First-principles data

When V2MoO8 (space group Cmm2) (-0.75% uniaxial strain along [010]) is calculated with DFT (PBEsol) (remark: doubtful), the mean high-frequency relative permittivity is 6.357 and the isotropically averaged refractive index n(λ → ∞) is 2.521. When TaGaSeCl4 (space group C2, No. 5) is calculated with DFT (PBEsol), the mean high-frequency relative permittivity is 5.443 and the isotropically averaged refractive index n(λ → ∞) is 2.333. When lead metatantalate (space group C2/m, No. 12) is calculated with r2SCAN meta-GGA, the mean high-frequency relative permittivity is 4.446 and the isotropically averaged refractive index n(λ → ∞) is 2.109. We ran DFT (PBEsol) on BaSrCaF6 (space group Imm2) and found that its mean high-frequency relative permittivity is 2.361 and its isotropically averaged refractive index n(λ → ∞) is 1.537. When BaSrCaF6 (alloy, Fm-3m) is measured, the refractive index is 1.4527 (at 633 nm, prism refractometer). We ran EV93 on Ba3SrTa2O9 (space group P-3m1) and found that its mean high-frequency relative permittivity is 4.237, its isotropically averaged refractive index n(λ → ∞) is 2.058 and its linear birefringence (e-ray index minus o-ray index) is -0.065. When Li2MgBrCl3 (space group Amm2) is calculated with DFT (PBEsol), the mean high-frequency relative permittivity is 3.107 and the isotropically averaged refractive index n(λ → ∞) is 1.763. When NaBeN (space group P6_3/mmc, No. 194) is calculated with AK13, the mean high-frequency relative permittivity is 3.781 and the isotropically averaged refractive index n(λ → ∞) is 1.944. When K2HfCl2I4 (space group C2/m) (+1.2% uniaxial strain along [001]) is calculated with r2SCAN meta-GGA, the mean high-frequency relative permittivity is 3.475 and the isotropically averaged refractive index n(λ → ∞) is 1.864. We ran DFT (PBEsol) on MgZn3Te4 (space group Pm, No. 6) (remark: doubtful) and found that its mean high-frequency relative permittivity is 7.949 and its isotropically averaged refractive index n(λ → ∞) is 2.820. When NaAg3ZrSe4 (space group P-43m, No. 215) is calculated with DFT-LDA, the mean high-frequency relative permittivity is 5.930, the isotropically averaged refractive index n(λ → ∞) is 2.435 and the linear birefringence (e-ray index minus o-ray index) is 0.000. We ran r2SCAN+D3(BJ)-ATM on SrCaBi2O6 (space group R3, No. 146) (-1.5% (10-10) biaxial strain) and found that its mean high-frequency relative permittivity is 4.585 and its isotropically averaged refractive index n(λ → ∞) is 2.141. We ran DFT (PBEsol) on silicon disulfide (space group Fdd2, No. 43) and found that its mean high-frequency relative permittivity is 4.411 and its isotropically averaged refractive index n(λ → ∞) is 2.100.